Calculated properties

MnCoNi6 intermetallic [No. 123], [001] axis strained uniaxially by +3% | GGA-PBE | average transverse strain: -0.999 %
tin selenide SnSe2 [No. 72] | PBE+D3 | atomic volume: 33.2 Å³ per atom; vs lab value: SnSe2 (P-3m1): volume = 25.74 Å³/atom (diffraction)
indium aluminum oxide InAlO3 [No. 8] | SevenNet-l3i5 (machine-learned potential) | Hill-averaged shear modulus G_H: 35.13 GPa | E_VRH: 98.14 GPa | ν (Hill average): 0.397 | aggregate compressional wave velocity V_P: 6.202 km/s | shear sound speed (polycrystalline): 2.567 km/s | θ_D from the mean sound velocity: 379.6 K
AlBN2 [No. 156] | rev-vdW-DF2 | enthalpy of formation: -0.70 eV/atom
TaMoN2 [Pmm2] | MACE-MPA-0 (machine-learned potential) | enthalpy of formation: -0.69 eV/atom
In3GaSe3S [No. 156], -3% equibiaxial strain in (0001) | PET-MAD-S 1.6+D3(BJ) (machine-learned potential) | total energy per atom referenced to zero strain: 15.68 meV per atom | mean in-plane stress σ_∥ (positive = tensile): -3.258 GPa
CrCS [No. 31], [001] axis strained uniaxially by -1% | PET-MAD-S 1.6 (machine-learned potential) | atomic volume: 11.0 Å³ per atom
RuSTe [No. 8] | SevenNet-l3i5 (machine-learned potential) | wavenumber of the lowest-lying optical phonon at the Brillouin zone centre (negative if imaginary): 44.09 cm^-1
ScIn2GaO6 [R3], -2% uniaxial strain along [1-100] | GGA-PBEsol | atomic volume: 11.5 Å³ per atom
ordered Al0.5In1.5O3 [No. 148] | GGA-PBE | theoretical lowest direct bandgap: 1.777 eV
Cd2AsCl [R3m] | SevenNet-l3i5+D3(BJ) (machine-learned potential) (remark: doubtful: the cell is unstable against strain in DFT) | Hill-averaged shear modulus G_H: 7.47 GPa | E_VRH: 20.84 GPa | C11: 63.74 GPa | C12: 42.07 GPa | C13: 19.03 GPa | C33: 35.07 GPa
Fe2Co7Pt intermetallic [No. 156] | EAM (force field) | Hill-averaged shear modulus G_H: 51.94 GPa | E_VRH: 141.7 GPa | C11: 229.7 GPa | C12: 159.4 GPa | C13: 118.4 GPa | C33: 319.7 GPa
TaVCN [No. 160], in the TaNbCN lattice | WC | DOS near E_F (about ±0.2 eV): 0.505 states/eV per atom | Fermi-surface average of v_F: 4.068 10⁵ m/s
tungsten sulfide WS2 [No. 194], [11-20] axis strained uniaxially by +2% | RPBE (remark: doubtful: it includes the strain energy of another functional's geometry) | total energy per atom referenced to zero strain: -4.412 meV per atom
GeC3 [No. 115] | GGA-PBE | Hill-averaged shear modulus G_H: 225.9 GPa | E_VRH: 521.0 GPa | C11: 554.9 GPa | C12: 34.11 GPa | C13: 122.6 GPa
PtNiGeSi [No. 26] | LAK | theoretical bandgap energy: 0.00 eV
Li2Ag3In3 [Cm], -1.5% biaxial strain in the (001) plane | GGA-PBE | atomic volume: 18.9 Å³ per atom
chalcostibite-type CuSbSe2, -1.2% equibiaxial strain in (010) | PET-MAD-S 1.6 (machine-learned potential) | atomic volume: 23.8 Å³ per atom
CuAu-I Al0.5Ga0.5As, +3% biaxial strain in (110), no Poisson relaxation | LDA | theoretical bandgap energy: 0.17 eV
ScNbH2 [Pmmm], +0.8% uniaxial strain along [100] | GGA-PBE | theoretical bandgap energy: 0.00 eV
C [No. 227], 12 GPa | GW (G0W0@PBE) | theoretical lowest direct bandgap: 7.438 eV; vs lab value: C (diamond, Fd-3m) at ambient pressure: smallest direct gap = 7.4 eV (298 K)
ordered Sn0.25Si0.75O2 [No. 10] | HSE06@PBE | theoretical bandgap energy: 4.99 eV
GeSiN2O [Cc], +1% uniaxial strain along [010] | GLLB-SC (remark: doubtful) | directionally averaged hole effective mass (harmonic mean): 5.241 mₑ
KAs4O6Br [No. 191], in the KAs4O6Cl lattice | HSE06@PBE | theoretical lowest direct bandgap: 4.292 eV
LaCoO2Te [No. 25] | LDA+U | net magnetization: 0.56 μ_B/atom
YTiFe4 [F-43m], on the lattice of YHfFe4 | r²SCAN (remark: doubtful) | theoretical bandgap energy: 0.00 eV
PbCdTe2 [P-6m2], at 3 GPa | rev-vdW-DF2 | volumetric change: -11.60 %
ordered In0.5Al0.5N [No. 156] | GGA-PBE | D_calc: 5.308 g/cm^3 | mean distance to the closest neighbouring atom: 1.969 Å | length of lattice vector a: 3.337 Å | c-axis lattice parameter: 5.508 Å | mean distance between the indium site and the 4 closest atoms: 2.139 Å
vanadium oxide VO2 [No. 225] | HSEsol | net magnetization: 0.33 μ_B/atom
lead sulfide PbS [No. 63] | r²SCAN | theoretical bandgap energy: 1.40 eV; vs lab value: PbS (rock salt): band gap = 0.4 eV (end member of PbS-SrS alloy series)
Ca3HgO4 [P4/mmm] | SevenNet-l3i5 (machine-learned potential) | Hill-averaged shear modulus G_H: 54.95 GPa | E_VRH: 140.1 GPa | C11: 180.4 GPa | C12: 64.66 GPa | C13: 65.69 GPa | C33: 182.4 GPa
ordered MoS1.75Se0.25 [No. 8], -0.8% equibiaxial strain in (100) | r2SCAN+D3(BJ) | largest Se–ligand distance in the first coordination shell: 2.515 Å | out-of-plane strain ε_⊥ for the (100) orientation: 0.314 %